DFT results

* K2SrZn2S4 (#12), (0 1 0) surface, 8.0 Å slab: vdW-DF3-opt1 calculated Eg^dir 1.402 eV
* ZrSe2 (#29): LAK calculated Eg^dir 1.267 eV [observed: ZrSe2 (P-3m1): smallest direct gap 1.61 eV]
* Ba2AuP (R3m), (11-20) surface, 6.8 Å film: HSE06 calculated Eg^dir 1.243 eV
* BaAl2S4, (100)-oriented film, roughly 8 angstroms thick, using the ordered phase's crystallographic axes, outermost sulfur atoms replaced by tellurium: TASK calculated Eg^dir 4.057 eV
* ilmenite-type CaSnO3, (11-20) surface, 8.3 Å slab: HSE06 calculated Eg^dir 3.784 eV
* rutile SnO2 (P42/mnm), (101) surface, 13.3 Å film: HSE06 calculated Eg^dir 2.326 eV [observed: bulk SnO2 (P42/mnm): band gap 3.47 eV (298 K)]
* Li2O (#136), (1 1 0) surface, 9.1 Å slab: sX-LDA calculated Eg^dir 3.300 eV
* Rb2CuTaSe4 (#70), (0 1 0) surface, 13.8 Å slab: PBEsol calculated Eg^dir 1.637 eV
* CuGePS (R3m), (11-20) surface, 3.7 Å film: PBEsol calculated Eg^dir 1.271 eV
* CdHg2Zn2Se5 (#119), (1 0 0) surface, 6.3 Å slab: HISS calculated Eg^dir 2.178 eV
* CsTiO6I (#149), (11-20) surface, 10.4 Å slab: HSE06 calculated Eg^dir 3.953 eV
* ZrSn2S2Se4 (Cm): HLE17 calculated Eg^dir 1.065 eV
* PbSnSSe (#6), two-dimensional structure, number of layers: 2: HISS calculated Eg^dir 0.776 eV
* Ba2Pt3 (#64), (1 1 0) surface, 4.9 Å slab: HSE06 calculated Eg^dir 0.622 eV
* Al2BAs3 (#44), (1 0 0) surface, 11.2 Å slab: HSE06 calculated Eg^dir 1.623 eV
* CsZnAs (#12), (0 1 0) surface, 6.3 Å slab: HSE06 calculated Eg^dir 1.363 eV
* Cd3ZnS3Te (#8), (0 1 0) surface, 8.3 Å slab: HSE06 calculated Eg^dir 2.686 eV
* SnGeSSe (Pmmn), (100) surface, 4.0 Å film: HSE06 calculated Eg^dir 2.087 eV
* CaAgF3 (#161): HSE06 calculated Eg^dir 4.431 eV
* WMoS2Te2 (#10), two-dimensional structure, number of layers: 3: GW (G0W0 from r2SCAN) calculated Eg^dir 1.806 eV
* LaScNiP2 (#186), (10-10) surface, 3.5 Å slab: HSE06 calculated Eg^dir 0.395 eV
* RuBiO4 (#14), (0 0 1) surface, 7.3 Å slab: HSE06 (remark: doubtful) calculated Eg^dir 0.361 eV
* CdZn3Se2Te2 (#160), (11-20) surface, 10.5 Å slab: r2SCAN calculated Eg^dir 1.919 eV
* SrPdF6 (#166), (11-20) surface, 14.5 Å slab: PBEsol calculated Eg^dir 1.749 eV